Compound  Symmetry  Case  Functional  Remark  Result  experiment
Ta<sub>3</sub>NbMo<sub>3</sub>Pt  Pmmm  -  DFT-r2SCAN  -  electronic DOS in a window of about ±0.4 eV centered on the Fermi energy 0.588 states/eV per atom; highest Γ-point phonon frequency of the simulation cell 257.9 cm-1; mixing enthalpy with respect to Pmmm Nb<sub>4</sub>Mo<sub>3</sub>Pt and Pmmm Ta<sub>4</sub>Mo<sub>3</sub>Pt 2.392 meV atom⁻¹  -
AuNiIn  F-43m  -  LDA+SOC  -  electronic DOS in a window of about ±0.2 eV centered on the Fermi energy 0.687 states/eV per atom  -
Ba8Sb3As  Amm2  -  r2SCAN+SOC  -  electronic DOS in a window of about ±0.4 eV centered on the Fermi energy 0.558 states/eV per atom; mixing enthalpy with respect to I4/mmm Ba<sub>2</sub>As and I4/mmm Ba<sub>2</sub>Sb 7.310 meV atom⁻¹  -
D022 TaPd<sub>3</sub>  I4/mmm  +2.4% uniaxial deformation along [100]  DFT-PBEsol  -  minimum optical phonon frequency ω<sub>min</sub> at the Γ point (imaginary modes negative) 123.7 cm-1  -
CrCu3  Pm-3m  -  DFT-PBEsol  not the ground state  E<sub>f</sub> 0.29 eV per atom  -
ordered AlAs<sub>0.25</sub>Sb<sub>0.75</sub>  P-4m2  +2% uniaxial deformation along [100]  PET-MAD-S 1.6 (machine-learned potential)  -  strain energy 2.669 meV atom⁻¹; stress along the uniaxial loading direction (positive for tension) 1.554 GPa  -
CrIr<sub>2</sub>Zn  Cmmm  -  optB86b-vdW  -  electronic DOS in a window of about ±0.4 eV centered on the Fermi energy 0.742 states/eV per atom  -
ZnCd3In2P2N8  P1  -  HISS  -  calculated energy gap 2.46 eV  -
MgLaZn<sub>2</sub>Ge<sub>2</sub>  P-3m1  -  DFT-r2SCAN  -  phonon-limited basal-plane resistivity at room temperature 19.95 μΩ-cm; phonon-limited resistivity along the c axis at room temperature 53.45 μΩ-cm; λ 0.559; 300 K electron mean free path 6.807 nm  -
GaIBr  C2/m  -  vdW-DF-cx  -  calculated energy gap 1.67 eV  -
CrB<sub>3</sub>  R-3m  -  DFT-PBEsol  -  minimum optical phonon frequency ω<sub>min</sub> at the Γ point (imaginary modes negative) 284.7 cm-1  -
Y<sub>2</sub>AgGa  P4/mmm  -  DFT-PBEsol  -  minimum optical phonon frequency ω<sub>min</sub> at the Γ point (imaginary modes negative) 94.49 cm-1; phonon-limited basal-plane resistivity at room temperature 34.78 μΩ-cm; phonon-limited resistivity along the c axis at room temperature 35.21 μΩ-cm; λ 0.358; 300 K electron mean free path 5.042 nm  -
ordered Hf<sub>0.5</sub>Zr<sub>0.5</sub>O<sub>2</sub>  Pmn2<sub>1</sub>  -  DFT-PBEsol  -  static ε<sub>r</sub> 26.5  Hf0.5Zr0.5O2 (alloy, Pca21): static permittivity 33.66 (at 100 kHz, 12 nm ALD ferroelectric film between TiN electrodes, annealed at 500 °C, from butterfly-shaped voltage sweep, capacitance-voltage)
AgAuAl2O4  P-6m2  +1% uniaxial strain along [0001]  PET-OMat-S (machine-learned potential)  -  strain energy 1.506 meV atom⁻¹; stress along the uniaxial loading direction (positive for tension) 4.150 GPa  -
Zr<sub>2</sub>BTe  R-3m  -  WC  -  calculated energy gap 0.00 eV  -
CaCu<sub>2</sub>SiSe<sub>2</sub>Te<sub>2</sub>  C2  -  DFT-PBEsol  doubtful: it relaxed to a cell whose proportions differ from the given one's by over 8%  bulk modulus K 33 GPa  -
Ag2Cu3  C2/m  -  DFT-PBEsol  -  longitudinal wave speed c<sub>L</sub> in a polycrystal 4.336 km s⁻¹; transverse sound velocity v<sub>t</sub> of the polycrystalline aggregate 1.822 km s⁻¹; elastic Debye temperature θ<sub>D</sub> 257.3 K  -
MgCdHgSe<sub>3</sub>  P-4m2  -  DFT-PBEsol  -  average volume per atom 27.7 Å3/atom  -
ScIr<sub>2</sub>Al<sub>3</sub>  P6/mmm  at the lattice parameters of YIr<sub>2</sub>Al<sub>3</sub>  DFT-PBEsol  -  electronic DOS in a window of about ±0.2 eV centered on the Fermi energy 0.587 states/eV per atom; polarization-averaged intraband plasma energy 4.898 eV; unscreened plasma energy in the basal plane 3.686 eV; bare c-axis plasma frequency ω<sub>p</sub>,c 6.692 eV; directionally averaged resistivity–mean free path product 12.00 10⁻¹⁶ Ω m²; in-plane ρλ product 15.10 10⁻¹⁶ Ω m²  -
AgPCO  P2<sub>1</sub>/m  -  rVV10  -  electron effective mass 0.74 m_0  -
Ag<sub>2</sub>HgSiSe<sub>3</sub>Te  Cm  (001) plane strained biaxially by +0.75%  DFT-r2SCAN  -  average volume per atom 27.3 Å3/atom  -
LiCa<sub>2</sub>AlO<sub>4</sub>  I-42m  -  DFT-PBEsol  -  minimum optical phonon frequency ω<sub>min</sub> at the Γ point (imaginary modes negative) -50.17 cm-1; average high-frequency dielectric constant 3.165; direction-averaged n(0) 1.779; birefringence (n<sub>e</sub> − n<sub>o</sub>) 0.034  -
LiScAlBiO6  R3  +1.5% uniaxial strain along [1-100]  DD-r2SCANH  -  calculated lowest direct bandgap 3.482 eV  -
Au<sub>2</sub>In<sub>3</sub>Sn  P-4m2  -  DFT-r2SCAN  -  electronic DOS in a window of about ±0.2 eV centered on the Fermi energy 0.288 states/eV per atom; polarization-averaged intraband plasma energy 6.247 eV; unscreened plasma energy in the basal plane 6.348 eV; bare c-axis plasma frequency ω<sub>p</sub>,c 6.039 eV; directionally averaged resistivity–mean free path product 13.93 10⁻¹⁶ Ω m²; in-plane ρλ product 13.59 10⁻¹⁶ Ω m²  -
NaLi<sub>2</sub>F<sub>3</sub>  I4/mmm  -  DFT-r2SCAN  -  average volume per atom 10.4 Å3/atom  -
La<sub>2</sub>SnSi<sub>3</sub>Sb<sub>2</sub>  Fmmm  -  DFT-PBEsol  -  E<sub>f</sub> -0.38 eV per atom  -
Zn5Se2Te3  R3m  -  DFT-r2SCAN  -  average volume per atom 26.2 Å3/atom  -
tin dichloride  C2/m  -  DFT-HSE06  -  calculated lowest direct bandgap 3.198 eV  SnCl2 (Pnma): band gap 3.9 eV (300 K, diffuse reflectance)
BaMg<sub>2</sub>S<sub>3</sub>  P-3m1  -  optB88-vdW  -  E<sub>f</sub> -1.95 eV per atom  -
YZn<sub>3</sub>Sb<sub>3</sub>  P6<sub>3</sub>/mmc  -  SOGGA11  doubtful: it includes the strain energy of another functional's geometry  E<sub>f</sub> -0.37 eV per atom  -
BaPbNb<sub>2</sub>N<sub>2</sub>O<sub>4</sub>  I4mm  -  DFT-r2SCAN  -  average high-frequency dielectric constant 6.072; direction-averaged n(0) 2.464  -
LiInSSe  I2<sub>1</sub>2<sub>1</sub>2<sub>1</sub>  ε = +3% along [100], all other strain components zero  DFT-HSE06  -  calculated energy gap 2.84 eV  -